3R-MoS2 in R3m, sheet, 4 layers by PBE+D3(BJ) (remark: doubtful) → electron affinity 4.22 eV [experiment: MoS2 (P63/mmc): electron affinity = 4 eV]
In3PAs2(110) slab in C222_1, #20, film 17.1 angstroms in thickness by HSEsol → electron affinity 3.88 eV
ZrO2 in P42/nmc, (100) surface, 5.4 Å film by GGA-PBE → electron affinity 2.30 eV [experiment: ZrO2 (phase not stated): electron affinity = 2.5 eV]
orthorhombic GeS in Pnma, sheet, 2 layers by HSE06@PBE → electron affinity 3.20 eV [experiment: GeS (Pnma): electron affinity = 4.11 eV (photoemission ionisation energy minus band gap)]
Ca2NI(11-20) slab in R-3m, #166, film 7.5 angstroms in thickness by LDA → electron affinity 2.26 eV
GaAs(110) slab, film 12.2 angstroms in thickness by GGA-PBEsol → electron affinity 3.96 eV [experiment: electron affinity = 4.07 eV (single crystal, (110) face, photoelectric threshold minus gap)]
GeBi2Te4 in R-3m, #166, freestanding sheet, 1 monolayer by rVV10 → electron affinity 4.41 eV
ordered Ba0.5Sr0.5F2(11-20) slab in R-3m, #166, film 8.6 angstroms in thickness by GGA-PBEsol → electron affinity 0.94 eV
K2PbSiTe4 in C2/m, (010) surface, 4.2 Å film by WC → electron affinity 2.85 eV
InTe in P6_3/mmc, #194, freestanding sheet, 1 monolayer by r2SCAN+rVV10 → electron affinity 3.74 eV
AgGaS2, (110)-oriented slab, with a thickness of about 8 Å, orientation given in the ordered crystal's own axes by HSE → electron affinity 3.93 eV
stishovite (SiO2) in P42/mnm, (100) surface, 12.7 Å film by PBE0@PBE → electron affinity 3.07 eV [experiment: SiO2 (amorphous): electron affinity = 0.9 eV (298 K)]